1. Co3Ni2Si10 (C2/m), +1% uniaxial strain along [001]: GFN1-xTB (tight binding) atomic volume 14.1 Å3/atom
2. orthorhombic HfTa$_{2}$VSi$_{4}$ (Pmm2): PET-MAD-S 1.6 (machine-learned potential) (remark: doubtful: it relaxed to a cell whose proportions differ from the given one's by over 8%) atomic volume 15.6 Å3/atom
3. monoclinic Ga$_{6}$PAs$_{5}$ (Cm): PET-MAD-S 1.6 (machine-learned potential) atomic volume 22.4 Å3/atom
4. tetragonal ordered InP$_{0.2}$As$_{0.8}$ (I$\bar{4}$m2), +4.5% (001) biaxial strain: r2SCAN+D3(BJ) atomic volume 28.5 Å3/atom
5. Ge2SiN4 (I-42d), -1.5% biaxial strain in the (100) plane: PET-OMAD-S (machine-learned potential) atomic volume 10.6 Å3/atom
6. cuprite-type silver oxide: PBE atomic volume 18.6 Å3/atom [measured: volume 17.98 Å³/atom (diffraction)]
7. orthorhombic CdHg$_{2}$Te$_{3}$ (Imm2), +2.4% (001) biaxial strain: MACE-MPA-0 (machine-learned potential) atomic volume 37.4 Å3/atom
8. S (P3121), +1.6% biaxial strain in the (11-20) plane: PBE+D4 atomic volume 23.2 Å3/atom [measured: unstrained S (Fddd): volume 25.78 Å³/atom (diffraction)]
9. FeCoMnNi (Pmmm): PET-OMat-S (machine-learned potential) atomic volume 10.8 Å3/atom
10. CsCl-type RbBr (Pm-3m), +1.5% uniaxial strain along [110]: SevenNet-l3i5+D3(BJ) (machine-learned potential) atomic volume 35.1 Å3/atom [measured: unstrained RbBr (Fm-3m): volume 40.65 Å³/atom (diffraction)]
11. Pb2TiTaO6 (Pmm2), at 1.5 GPa: PBE atomic volume 13.1 Å3/atom
12. hexagonal HgSnN$_{2}$ (P$\bar{6}$m2): vdW-DF atomic volume 19.4 Å3/atom
13. trigonal ordered Ga$_{0.75}$Al$_{0.25}$As (P3m1): PET-OMat-S (machine-learned potential) atomic volume 23.7 Å3/atom
14. tetragonal ordered Ba$_{0.5}$Sr$_{0.5}$TiO$_{3}$ (I4mm), +2% (100) biaxial strain: PET-OMat-S (machine-learned potential) atomic volume 13.3 Å3/atom
15. tetragonal CaPbTi$_{2}$O$_{6}$ (P4mm), uniaxially strained by -0.75% along [110]: PBE atomic volume 13.4 Å3/atom
16. LuInTa2O8 (P2), +1.5% biaxial strain in the (001) plane: PBEsol atomic volume 12.5 Å3/atom